Simulation summary

Within r²SCAN, LuTi2B6 (space group P6/mmm) is found to have an atomic volume of 9 Å^3/atom. SrNiSn (space group P21/c) was studied in r²SCAN, where its atomic volume equals 25 Å^3/atom. Within r²SCAN, KBiO2 (space group R-3m) is found to have an atomic volume of 17 Å^3/atom. As measured, KBiO2 (C2/c) has a volume of 18.92 Å³/atom (diffraction). Within r2SCAN+rVV10, BrCl (space group P-1) is found to have an atomic volume of 31 Å^3/atom. Within r2SCAN+rVV10, Cs3HgBr5 (space group I4/mcm) is found to have an atomic volume of 39 Å^3/atom. Experimentally, Cs3HgBr5 (Pnma) has a volume of 40.47 Å³/atom (diffraction). Within r²SCAN, GdScB4 (space group P6/mmm) is found to have an atomic volume of 11 Å^3/atom. Within r²SCAN, Li2CrMn3As3 (space group C2/c) is found to have an atomic volume of 18 Å^3/atom. Cs4Ni3PdO8 (space group Amm2) was studied in r²SCAN, where its atomic volume equals 22 Å^3/atom. Within r²SCAN, Sr3Fe9O16 (space group Cm) is found to have an atomic volume of 13 Å^3/atom. Within r²SCAN, SrAuTeF (space group P4/nmm) is found to have an atomic volume of 22 Å^3/atom. Within r²SCAN, NaIrGe (space group I-42m) is found to have an atomic volume of 19 Å^3/atom. Within HSEsol, RbCdP (space group P-6m2) is found to have an atomic volume of 29 Å^3/atom. Within r2SCAN+rVV10, GdH2Cl (space group R-3m) is found to have an atomic volume of 15 Å^3/atom. Li2CdGeS4 (space group Pmn21) was studied in GGA-PBE, where its atomic volume equals 22 Å^3/atom. In the lab, it shows a volume of 21.10 Å³/atom (296 K, diffraction). Ba2TmO3F (space group I4mm) was studied in r²SCAN, where its atomic volume equals 18 Å^3/atom. ZrNbP (space group Pnma) was studied in r²SCAN, where its atomic volume equals 17 Å^3/atom. Experimentally, it has a volume of 17.08 Å³/atom (diffraction). Cd3As2 (space group Pn-3m) was studied in r2SCAN+rVV10, where its atomic volume equals 26 Å^3/atom. In the lab, Cd3As2 (I41/acd) shows a volume of 25.36 Å³/atom (100 K, diffraction). Li2O (space group P63mc) was studied in GGA-PBE, where its atomic volume equals 9 Å^3/atom. When Li2O (Fm-3m) is measured, the volume is 8.22 Å³/atom (diffraction). Within r2SCAN+rVV10, Pb3HgBr6 (space group P21/m) is found to have an atomic volume of 31 Å^3/atom. UPtAs (space group P63/mmc) was studied in r²SCAN, where its atomic volume equals 21 Å^3/atom. BaH2 (space group Pnma) was studied in r²SCAN, where its atomic volume equals 18 Å^3/atom. Experiment gives BaH2 (Pnma) a volume of 18.54 Å³/atom (diffraction). CaNi2Si (space group P63/mmc) was studied in r²SCAN, where its atomic volume equals 17 Å^3/atom. In the lab, it shows a volume of 17.16 Å³/atom (diffraction). Within r²SCAN, La3Ru4Sn4 (space group I-43m) is found to have an atomic volume of 24 Å^3/atom. CuAu2RhO4 (space group C2/m) was studied in r²SCAN, where its atomic volume equals 12 Å^3/atom.